crystal & symmetry & system & functional & remark & calculated band gap [eV] & observed \\
\hline
Al$_2$GaAs$_3$ & #146 & with the lattice vectors of Al$_2$GaP$_3$ & LMBJ & - & 2.0 & - \\
ScCu$_4$ZnAl$_2$ & #123 & - & DFT-HSE06 & - & 0.0 & - \\
MoPtTe$_4$ & #164 & - & DFT-HSE06 & - & 0.0 & - \\
Rh$_3$Cu$_6$InSn$_2$ & #12 & - & WC & - & 0.0 & - \\
AgHg2ScSe3S & Cm & on the lattice of AgHg2GaSe3S & GW (G0W0@r2SCAN) & - & 1.6 & - \\
ordered Mg$_{0.5}$Zn$_{0.5}$S & #122 & at a pressure of 4 GPa & DFT-HSE06 & - & 4.2 & - \\
In$_2$AlN$_3$ & #164 & - & HSEsol & - & 2.2 & - \\
AgCuZn$_2$ & #194 & - & DFT-r2SCAN & - & 0.0 & - \\
ordered Mg$_{0.25}$Cd$_{0.75}$Se & #160 & with the lattice vectors of MgCd$_3$S$_4$ & DD-RSH-CAM & - & 2.7 & - \\
Al$_4$NP$_2$Bi & #115 & with the lattice vectors of Al$_4$NP$_2$Sb & LAK & - & 0.0 & - \\
Li$_2$SiS$_3$ & #36 & - & DFT-PBEsol & - & 2.9 & - \\
RbLaSSe & R3m & - & EV93 & - & 2.9 & - \\
ordered Mg$_{0.5}$Zn$_{0.5}$O & #65 & - & DFT-HSE06 & - & 3.8 & Mg0.5Zn0.5O (alloy, P63mc): band gap 4.5 eV (film) \\
Ga$_2$AlSbAs$_2$ & #8 & - & DFT (LDA) & - & 0.6 & - \\
Al3NP2 & Imm2 & - & DFT-PBEsol & - & 0.2 & - \\
half-Heusler TiPtGe & #216 & ε = +1.5% along [110], all other strain components zero & WC & - & 0.8 & - \\
HgZn2S3 & Imm2 & - & M06-2X & - & 4.7 & - \\
ZrNbB4 & Immm & - & PBEsol+DMFT & - & 0.0 & - \\
Tl$_2$AlH$_5$ & #123 & - & WC & - & 0.6 & - \\
YCuSnS3 & Ama2 & - & DFT-HSE06 & - & 2.0 & - \\
Tl2Au2Se3S & Amm2 & - & HISS & doubtful & 0.6 & - \\
Na$_2$Li$_2$HfO$_4$ & #12 & - & RS-DDH+SOC & - & 6.3 & - \\
Sc3In2N5 & Immm & - & DFT-HSE06 & - & 2.3 & - \\
C$_2$F$_6$O$_3$ & #2 & at a pressure of 4.5 GPa & DD-RSH-CAM & - & 12.6 & - \\
NiCu$_3$Ag$_2$ & #164 & ε = +2% along [0001], all other strain components zero & DFT-HSE06 & - & 0.0 & - \\
B2 CoGa & Pm-3m & +2.25% shear strain between [001] and [110] & optB88-vdW & - & 0.0 & - \\
PbSn$_2$ZnS$_4$ & #8 & - & DFT-HSE06 & - & 1.6 & - \\
NaAgCl$_2$ & #115 & - & DFT-HSE06 & - & 3.8 & - \\
La$_2$Ge$_2$Se & #166 & at a pressure of 8 GPa & DFT (LDA) & - & 0.0 & - \\
ordered Sc$_{0.5}$Ga$_{0.25}$Al$_{0.25}$N & #156 & - & DD-PBE0 & - & 4.1 & - \\
Ta$_3$Si & #221 & - & rSCAN & - & 0.0 & Ta3Si (A15, Pm-3n): band gap 0 eV (a metal, no gap) \\
MgZn2F6 & P-31m & at 4 GPa & DD-RSH-CAM & - & 11.8 & - \\